DFT results

Q: What does r²SCAN+rVV10 give for rhombohedral InSiAsSe (R3m)?
A: The V/N is 26 A^3/atom.

Q: What does vdW-DF3-opt2 give for orthorhombic RuTa3Se8 (Imm2)?
A: The V/N is 21 A^3/atom.

Task: estimate the HSE06 result for Ba2MgC6O6N6 (R-3).
Answer: V/N 12 A^3/atom
Measurements on it find a volume of 11.37 Å³/atom (153 K, diffraction).

Task: estimate the r²SCAN+rVV10 result for monoclinic CdZn3BiSb7 (P21).
Answer: V/N 32 A^3/atom